Ga2MnO4 (space group I-4, #82), neutral vacant oxygen site (Vac_O), 35-atom simulation cell by HISS => theoretical widest gap in the density of states around EF 3.705 eV, theoretical E_LUMO − E_HOMO 3.705 eV, net μ_spin per cell 25 μB, highest spin magnetic moment among all atomic sites 4.359 μB
h-O3W (space group P6/mmm, #191) by r2SCAN+SOC => theoretical widest gap in the density of states around EF 0.859 eV, theoretical E_LUMO − E_HOMO 0.859 eV; vs expt.: O3W (hexagonal, P6/mmm): optical gap = 3.17 eV (nanostructure, hydrothermal nanosheet film grown with 20% ethanol, UV-Vis Tauc plot)
pyrochlore-type La2O7Zr2, substitutional manganese on the zirconium site (Mn_Zr), 1 out of 8 by PBEsol => theoretical widest gap in the density of states around EF 2.100 eV, theoretical E_LUMO − E_HOMO 2.100 eV
CdO8Sn2Zn3 (space group R-3m, #166) by HSE03 => theoretical widest gap in the density of states around EF 1.772 eV, theoretical E_LUMO − E_HOMO 1.772 eV
rhombohedral double perovskite Ba2BiO6Ta by r2SCAN+rVV10 => theoretical widest gap in the density of states around EF 2.858 eV, theoretical E_LUMO − E_HOMO 2.858 eV; vs expt.: Ba2BiO6Ta (R-3): band gap = 3.2 eV (film, 40 nm, optical absorption)
Ge3SbTe5Tl (space group Cm, #8), substitutional bismuth on the tellurium site (Bi_Te) (site 3 of 5), 1 out of 15 by HSE06 => theoretical widest gap in the density of states around EF 0.480 eV, theoretical E_LUMO − E_HOMO 0.000 eV
Cd4Hg3Te7 (space group P1), neutral Cd-on-Hg antisite (site 3 of 3), 28-atom cell by HSEsol => theoretical widest gap in the density of states around EF 0.773 eV, theoretical E_LUMO − E_HOMO 0.773 eV
Bi2O9Si3 (space group P6_3/m, #176), substitutional gold on the silicon site (Au_Si), 1 out of 6 by HISS => theoretical widest gap in the density of states around EF 2.303 eV, theoretical E_LUMO − E_HOMO 2.029 eV, net μ_spin per cell 1 μB, highest spin magnetic moment among all atomic sites 0.316 μB
β′-MoO3 by PBEsol0 => theoretical widest gap in the density of states around EF 3.403 eV, theoretical E_LUMO − E_HOMO 3.403 eV; vs expt.: MoO3 (orthorhombic alpha-MoO3, Pnma): band gap = 3.2 eV
BiGaO3 (space group Pcca, #54), substitutional arsenic on the bismuth site (As_Bi), 1 out of 8 by HSE06 => theoretical widest gap in the density of states around EF 3.120 eV, theoretical E_LUMO − E_HOMO 3.120 eV
tetragonal O3SrTi (space group I4/mcm, #140), substitutional fluorine on the oxygen site (F_O) (6-fold site), dopant: F, 4.17% by r2SCAN (remark: doubtful: the moment doesn't fit the electron count, so bands are partly filled on this k-mesh) => theoretical widest gap in the density of states around EF 2.361 eV, theoretical E_LUMO − E_HOMO 0.000 eV; vs expt.: undoped O3SrTi (perovskite, I4/mcm): band gap = 3.22 eV (single crystal, 8 K, photoluminescence)
FO2Ta (space group Ima2, #46), substitutional molybdenum on the tantalum site (Mo_Ta), 1 out of 8 by HSE06 => theoretical widest gap in the density of states around EF 1.796 eV, theoretical E_LUMO − E_HOMO 1.453 eV, highest spin magnetic moment among all atomic sites 0.784 μB; vs expt.: undoped FO2Ta (perovskite-type with empty A site, Pm-3m): band gap = 4.1 eV (powder, diffuse reflectance)